Calculated properties

Task: estimate the HSE06 hybrid DFT result for Pd6HfGe4 [P-6m2].
Answer: computed band gap 0.00 eV

Task: estimate the r2SCAN+D3(BJ)-ATM+SOC result for a (110)-oriented CuAlGe surface [F-43m] (6.1 Å film).
Answer: computed band gap 0.00 eV

Q: What does DFT (PBEsol) give for Ti4Co3IrAs4 [P-43m]?
A: The computed band gap is 0.98 eV.

Q: What does HSE06 hybrid DFT give for TlGeSbBr6 [P312]?
A: The computed band gap is 2.78 eV.

Q: What does WC give for a (010)-oriented Y2PdGe surface [Amm2] (3.9 Å film)?
A: The computed band gap is 0.17 eV.

Q: What does HISS give for a (010)-oriented CdZn2Te3 surface [Imm2] (19.7 Å film)?
A: The computed band gap is 2.45 eV.

In experiments on bulk IrIn3 (P42/mnm), the band gap is 0 eV (metallic, no gap).
Q: What does DFT (PBEsol) give for a (100)-oriented IrIn3 surface [Pnma] (11.2 Å film)?
A: The computed band gap is 0.00 eV.

Task: estimate the PBEsol+DMFT result for a (100)-oriented NbZnGa surface [P4/nmm] (3.7 Å film).
Answer: computed band gap 0.00 eV

Task: estimate the DFT (PBEsol) result for the (110) surface of MnFe2Co [Pmm2] (7.9 Å film).
Answer: computed band gap 0.00 eV

Q: What does r2SCAN meta-GGA give for the (0001) surface of V4Cr2Mn3 [P-3m1] (14.9 Å film)?
A: The computed band gap is 0.00 eV.

Q: What does HSE06 hybrid DFT give for a (110)-oriented ordered Hf0.5Ti1.5Mn surface [P4/mmm] (8.5 Å film)?
A: The computed band gap is 0.00 eV.

Task: estimate the r2SCAN meta-GGA result for CrMo3Fe2 [Amm2] (remark: doubtful).
Answer: computed band gap 0.00 eV

Task: estimate the DFT (PBEsol) result for a (10-10)-oriented C14 Mg2Lu surface [P6_3/mmc] (5.1 Å film).
Answer: computed band gap 0.00 eV

Q: What does HSE06 hybrid DFT give for YSc4AlN6 [P3m1]?
A: The computed band gap is 1.07 eV.

Task: estimate the DFT-LDA result for a thin (0001)-oriented layer of Ir3Rh (about 11 Å thick, with Co for the outermost Ir).
Answer: computed band gap 0.00 eV

Task: estimate the optB88-vdW result for Cu7Ag [P-6m2].
Answer: computed band gap 0.00 eV